Calculated properties

[r2SCAN meta-GGA] PtFe2CrN [P4/mmm]: magnetic moment = 0.63 μB per atom
[r2SCAN meta-GGA] LaCa [Pmmn]: formation energy = 0.03 eV per atom
[r2SCAN meta-GGA] Ag2SO4 [Fd-3m]: r2SCAN gap without the coupling = 1.57 eV; vs measured: Ag2SO4 (Fddd): optical gap 3.86 eV (at room temperature, by diffuse reflectance, on a polycrystalline sample)
[r2SCAN+rVV10] GaLa3Te2 [Fddd]: mean Bader charge (La) = 1.50 e, mean Bader charge (Ga) = -1.79 e, mean Bader charge (Te) = -1.35 e
[r2SCAN meta-GGA] GaZnAgF6 [P-31c]: mean Bader basin volume (Ag) = 20.4 Å³, mean Bader basin volume (Zn) = 8.8 Å³, mean Bader basin volume (Ga) = 6.5 Å³, mean Bader basin volume (F) = 14.4 Å³
[HSE06 hybrid DFT] NpBiRb2Te4 [P2/m]: theoretical band gap = 1.67 eV
[HSE06 hybrid DFT] C4O8N8Cl4 [P2_1/c]: theoretical band gap = 2.60 eV
[r2SCAN meta-GGA] Al12RuY4 [Im-3m]: interband ε2 (0.5 eV) = 70, interband ε2 (0.75 eV) = 40, interband ε2 (1 eV) = 36, interband ε2 (1.25 eV) = 34, interband ε2 (1.5 eV) = 24, interband ε2 (2 eV) = 22
[r2SCAN+rVV10] MoTa4Se9S [R3m]: electrons per atom (filled shells, Ta 5d) = 3.9, electrons per atom (filled shells, Mo 4d) = 5.2, band centre from the Fermi level (filled shells, Mo 4d) = -2.86 eV, electrons per atom (filled shells, Se 4p) = 4.3, band centre from the Fermi level (filled shells, Se 4p) = -3.20 eV, electrons per atom (filled shells, S 3p) = 4.4
[r2SCAN meta-GGA] Al3Ir2NiZr3 [P-62m]: unscreened plasma energy of free electrons = 3.58 eV, least unscreened plasma energy over polarisations = 1.72 eV, lowest plasmon = 16.78 eV, sunlight absorbed by an opaque piece = 42 %, daylight through a 10 nm film = 17 %, width of hyperbolic range = 0.00 eV
[r2SCAN meta-GGA] TaNiPdPt [I-4m2]: plasma frequency = 4.23 eV, rms Fermi velocity = 5.16 ×10⁵ m/s, resistivity times mean free path = 14.8 ×10⁻¹⁶ Ω m², lowest plasma frequency = 4.08 eV, highest plasma frequency = 4.52 eV, resistivity times mean free path along best axis = 12.5 ×10⁻¹⁶ Ω m²
[r2SCAN meta-GGA] Zn2RhTi [Pmmn]: field gradient Vzz (Ti) = 3.70 ×10²¹ V/m², field gradient's asymmetry (Ti) = 0.13, quadrupole coupling size (Ti) = 22.1 MHz, highest NQR line (Ti) = 4.73 MHz, field gradient Vzz (Rh) = 3.20 ×10²¹ V/m², field gradient's asymmetry (Rh) = 0.53
[r2SCAN+rVV10 shifted to the HSE06 gap] C30H41KO6Si [R3m]: refractive index at long wavelengths = 1.63, electronic permittivity = 2.65, refractive index at 589 nm = 1.66, birefringence at long wavelengths = 0.067, birefringence at 589 nm = 0.075, Abbe number = 30
[r2SCAN meta-GGA] Ga2AuSr2 [C2/m]: unscreened plasma energy of free electrons = 2.90 eV, least unscreened plasma energy over polarisations = 1.71 eV, lowest plasmon = 11.05 eV, plasmonic quality −ε1/ε2 at 633 nm = 0.38, sunlight absorbed by an opaque piece = 41 %, daylight through a 10 nm film = 36 %
[r2SCAN meta-GGA] OsNaO3 [R3]: mean Bader basin volume (Na) = 8.8 Å³, mean Bader basin volume (Os) = 16.5 Å³, mean Bader basin volume (O) = 18.9 Å³
[r2SCAN meta-GGA] ordered Zr0.5Ti0.5Rh [Cmcm]: volume = 16.5 Å³ per atom
[r2SCAN meta-GGA] Ir2VScSb2 [Pmn2_1]: quadrupole coupling size (V) = 1.67 MHz, highest NQR line (V) = 0.357 MHz
[r2SCAN meta-GGA] CuPdSr [Imma]: shear modulus = 28.1 GPa, Young's modulus = 75.0 GPa, Poisson ratio = 0.33, density = 7.35 g/cm³, hydrostatic bulk modulus = 75.2 GPa, universal anisotropy index = 0.37
[r2SCAN+rVV10] C12H11Br4NO2 [P2_1]: hole mass (along b) = 14 m_e, hole mass (along c) = 17 m_e, hole mass (normal to the bc plane) = 31 m_e
[r2SCAN meta-GGA] SrCaAu4 [P6/mmm]: permittivity at 633 nm (ε1) = -4.8, permittivity at 633 nm (ε2) = 12
[r2SCAN meta-GGA] K2PdN4O12 [P2_1/c]: electrons per atom (filled shells, O 2p) = 4.5, band centre from the valence band top (filled shells, O 2p) = -4.02 eV
[r2SCAN meta-GGA] Nd2Ti4O11 [C2/c]: elastic constant (C44) = 77.0 GPa, elastic constant (C55) = 79.1 GPa, elastic constant (C66) = 70.4 GPa, elastic constant (C15) = 12.0 GPa, elastic constant (C25) = -7.8 GPa, elastic constant (C35) = -10.3 GPa
[HSE06 hybrid DFT] V3LaBa2O11 [P2_1/c]: theoretical least direct gap = 5.15 eV, theoretical band gap with spin-orbit coupling = 5.13 eV
[r2SCAN meta-GGA] Cd2Au4Ca [I4/mmm]: volume = 20.3 Å³ per atom
[r2SCAN+rVV10] Rb2BaSrBr6 [P21/c]: hole mass (at 2° from the normal to the ab plane) = 2.6 m_e, hole mass (at 2° from a) = 13 m_e, hole mass (along b) = 14 m_e
[r2SCAN meta-GGA] La2CuGa3 [P-6m2]: electrons per atom (filled shells, La 5d) = 2.0, band centre from the Fermi level (filled shells, La 5d) = -1.91 eV, electrons per atom (filled shells, La 4f) = 0.1, band centre from the Fermi level (filled shells, La 4f) = -1.39 eV, electrons per atom (filled shells, Cu 3d) = 9.7, band centre from the Fermi level (filled shells, Cu 3d) = -3.18 eV
[r2SCAN meta-GGA] TmPdSn [P-62m]: colour CIELAB (L*) = 75, colour CIELAB (a*) = 5, colour CIELAB (b*) = 7, colour CIELAB (C*) = 9
[r2SCAN+rVV10] C6H8N2O4S [P2_1/m]: electrons per atom (filled shells, C 2p) = 2.4, band centre from the valence band top (filled shells, C 2p) = -5.82 eV, electrons per atom (filled shells, H 1s) = 0.5, band centre from the valence band top (filled shells, H 1s) = -7.19 eV, electrons per atom (filled shells, O 2p) = 4.7, band centre from the valence band top (filled shells, O 2p) = -3.91 eV
[r2SCAN+rVV10] AgTl2NaI4 [P2/m]: band centre from the valence band top (filled shells, I 5p) = -1.96 eV
[r2SCAN+U+rVV10 shifted to the HSE06 gap] MnC4H4O4·4H2O [P-1]: refractive index at long wavelengths = 1.58, electronic permittivity = 2.50, refractive index at 589 nm = 1.59, birefringence at long wavelengths = 0.158, birefringence at 589 nm = 0.167, Abbe number = 60
[r2SCAN+rVV10] HgSr4I8 [Cm]: mean Bader basin volume (Sr) = 20.5 Å³, mean Bader basin volume (Hg) = 54.0 Å³, mean Bader basin volume (I) = 57.0 Å³
[r2SCAN meta-GGA] Y8As3NSe4 [R-3m]: reflectance (450 nm) = 25 %, reflectance (550 nm) = 18 %, reflectance (633 nm) = 12 %, reflectance (650 nm) = 13 %